Computed values

cubic CdFeCr4S8 (F-43m)
functional: r2SCAN meta-GGA
iron site moment: -3.30 μB
chromium site moment: 2.75 μB

La2YSi2 (P4/mbm)
functional: r2SCAN meta-GGA
lanthanum site moment: 0.07 μB
yttrium site moment: 0.11 μB

rhombohedral CaEuU2O8 (R-3m)
functional: r2SCAN meta-GGA
europium site moment: 6.26 μB
uranium site moment: 0.30 μB

tetragonal Ni6Zn2N (P4/mmm)
functional: r2SCAN meta-GGA
nitrogen site moment: 0.07 μB

hexagonal ZrMnC (P-62m)
functional: r2SCAN meta-GGA
zirconium site moment: -0.24 μB
manganese site moment: 2.86 μB

monoclinic Tl4NpSe4 (C2/m)
functional: r2SCAN+rVV10
neptunium site moment: 3.06 μB

cubic CoPd3 (Pm-3m)
functional: r2SCAN meta-GGA
cobalt site moment: 2.28 μB
palladium site moment: 0.34 μB
lab value: CoPd3 (alloy, Fm-3m): ordered moment 2 μB (for Co, neutron diffuse scattering); CoPd3 (phase not stated): ordered moment 0.45 μB (for Pd, neutron diffraction)

tetragonal Gd5Sn3O (I4/mcm)
functional: r2SCAN meta-GGA
oxygen site moment: -0.05 μB

CrNi12Si3 (P4/mmm)
functional: r2SCAN meta-GGA
chromium site moment: 2.26 μB

tetragonal Co4Rh (I4/m)
functional: r2SCAN meta-GGA
cobalt site moment: 2.12 μB
rhodium site moment: 0.91 μB

orthorhombic ZnMnO3 (Pnma)
functional: r2SCAN+U
manganese site moment: 2.64 μB

orthorhombic Mn3Ta2Se8 (Pbam)
functional: r2SCAN meta-GGA
tantalum site moment: -0.31 μB

tetragonal Ac2CuRuO6 (I4/m)
functional: r2SCAN meta-GGA
copper site moment: 0.50 μB
ruthenium site moment: 1.28 μB

orthorhombic Ca2YMg2 (Cmmm)
functional: r2SCAN meta-GGA
yttrium site moment: 0.17 μB

orthorhombic CeOs2B2 (Fddd)
functional: r2SCAN meta-GGA
cerium site moment: 0.54 μB
osmium site moment: -0.04 μB

VMn5Al4 (P4/mmm)
functional: r2SCAN meta-GGA
vanadium site moment: -1.91 μB